{"formula": "Br4 I1 Tl5", "sg": "C2/m", "xc": "GLLB-SC", "computed direct band gap [eV]": 3.861}
{"formula": "Cs3 H6 Rh1", "sg": "Fm-3m", "xc": "evGW@r²SCAN", "computed direct band gap [eV]": 5.137}
{"formula": "Cu2 Hg1 S2 Se2 Sn1", "sg": "Fmm2", "case": "+1.6% biaxial strain in the (001) plane, other dimensions held", "xc": "r2SCAN", "⟨dNN⟩ [Å]": 2.420, "shortest Cu–neighbor distance in the first coordination shell [Å]": 2.328, "longest Cu–neighbour distance in the first coordination sphere [Å]": 2.462}
{"formula": "C14H8CuN6O2", "sg": "P-1", "case": "at 3 GPa", "xc": "SOGGA11", "total magnetic moment per atom [μ_B/atom]": 0.0}
{"formula": "Hg2 Pd1 Ta1", "sg": "P4/mmm", "case": "on the lattice of ZrPdHg2", "xc": "MS-PBEl", "computed E_gap [eV]": 0.0}
{"formula": "Li2 Mg1 S4 Si1", "sg": "I-4", "case": "-1% biaxial strain in the (001) plane", "xc": "B1WC", "computed direct band gap [eV]": 4.695}
{"formula": "Cr1 Ir6 Ta1", "sg": "P4/mmm", "xc": "MACE-MPA-0 (machine-learned potential)", "shear modulus (VRH average) [GPa]": 220.8, "Young's modulus (Voigt–Reuss–Hill average) [GPa]": 548.5, "C11 [GPa]": 669.9, "C12 [GPa]": 163.5, "C13 [GPa]": 234.4, "C33 [GPa]": 583.8}
{"formula": "Al2 Mo1 Ti3", "sg": "P4/mmm", "xc": "LDA", "atomic volume [Å3/atom]": 15}
{"formula": "Si2 Sn1", "sg": "Pm", "xc": "LDA", "remark": "doubtful: it includes the strain energy of another functional's geometry", "enthalpy of formation [eV atom⁻¹]": 0.1}
{"formula": "LaTaO4", "sg": "Pbca", "case": "+1.2% biaxial strain in the (001) plane", "xc": "r²SCAN+SOC", "electron effective mass [m_e]": 0.69}
{"formula": "Pt1 Te4 Ti1", "sg": "P2/m", "xc": "r²SCAN+D3(BJ)", "ρ_calc [g/cm^3]": 7.771, "⟨dNN⟩ [Å]": 2.719, "a-axis lattice constant [Å]": 6.050, "b lattice parameter [Å]": 3.943, "c-axis length [Å]": 6.749, "β (conventional cell) [°]": 90.47}
{"formula": "Li9 Zn2", "sg": "C2/m", "xc": "r²SCAN+rVV10", "remark": "doubtful: it includes the strain energy of another functional's geometry", "enthalpy of formation [eV atom⁻¹]": 0.0}
{"formula": "TlSe-type InGaTe2", "sg": "I4/mcm", "case": "-2% biaxial strain in the (100) plane", "xc": "SOGGA", "atomic volume [Å3/atom]": 27}
{"formula": "In3Ga2P5", "sg": "I-4m2", "xc": "r2SCAN", "electron effective mass [m_e]": 0.10}
{"formula": "In3 S4", "sg": "Cmmm", "case": "on the lattice of Sc3S4", "xc": "PET-MAD-S 1.6 (machine-learned potential)", "bulk modulus K [GPa]": 95}
{"formula": "Ag2 Li1 Nb1 Se4", "sg": "P-42m", "xc": "AM05", "enthalpy of formation [eV atom⁻¹]": -0.6}
{"formula": "Ag1 Au1 Ga4 La2", "sg": "Amm2", "xc": "LDA", "remark": "doubtful: it includes the strain energy of another functional's geometry", "enthalpy of formation [eV atom⁻¹]": -0.6}
{"formula": "antiperovskite FeCo3N", "case": "-1.2% uniaxial strain along [110]", "xc": "rMGGAC", "computed E_gap [eV]": 0.0}
{"formula": "Ag1 Ni2 Sn1", "sg": "Ama2", "case": "at 4 GPa", "xc": "MS0", "DOS near EF (about ±0.2 eV) [states/eV per atom]": 0.613}
{"formula": "V4SeTe7", "sg": "P3m1", "case": "on the lattice of Mo4SeTe7", "xc": "rev-vdW-DF2", "total magnetic moment per atom [μ_B/atom]": 0.3}
{"formula": "Au1 Hg1 La2 Si2", "sg": "P-6m2", "xc": "vdW-DF-cx", "computed E_gap [eV]": 0.0}
{"formula": "K2 N2 Ti1", "sg": "P-3m1", "case": "+2.4% biaxial strain in the (0001) plane", "xc": "rev-vdW-DF2", "atomic volume [Å3/atom]": 19}
{"formula": "Cs1 Mg4 P2 Sb1", "sg": "P4/mmm", "xc": "PBEsol", "electron effective mass [m_e]": 0.33}
{"formula": "Sb4 Si3", "sg": "P-43m", "xc": "PBEsol", "atomic volume [Å3/atom]": 27}
{"formula": "Fe1 Ni1 Pt2", "sg": "P4/mmm", "case": "-0.75% biaxial strain in the (001) plane", "xc": "PBEsol", "total magnetic moment per atom [μ_B/atom]": 1.2}
{"formula": "alpha-molybdenum diboride", "sg": "P6/mmm", "xc": "HISS", "atomic volume [Å3/atom]": 8, "observed": "volume = 8.14 Å³/atom (diffraction)"}
{"formula": "Ag3 In2", "sg": "P-3m1", "xc": "PBEsol", "atomic volume [Å3/atom]": 20}
{"formula": "Cr1 Ir6 Ti1", "sg": "P-6m2", "xc": "HSE06", "C33 [GPa]": 694.8, "C44 [GPa]": 169.2, "ν_VRH": 0.263, "longitudinal wave speed cL in a polycrystal [km s⁻¹]": 5.737, "speed of sound (shear waves, polycrystal) [km s⁻¹]": 3.255, "Debye characteristic temperature from elastic data [K]": 450.7}
{"formula": "Al1 Fe2 Re1", "sg": "F-43m", "xc": "LDA", "computed E_gap [eV]": 0.0}
{"formula": "Nb2C (diniobium carbide)", "sg": "P-3m1", "xc": "PBEsol", "DOS near EF (about ±0.2 eV) [states/eV per atom]": 0.492}
{"formula": "Hg4 S1 Se2 Te1", "sg": "R3m", "case": "+0.75% biaxial strain in the (10-10) plane", "xc": "r2SCAN", "computed E_gap [eV]": 0.0}
{"formula": "B8 Cr1 W1", "sg": "Pmn21", "case": "at 8 GPa", "xc": "PBEsol", "atomic volume [Å3/atom]": 8}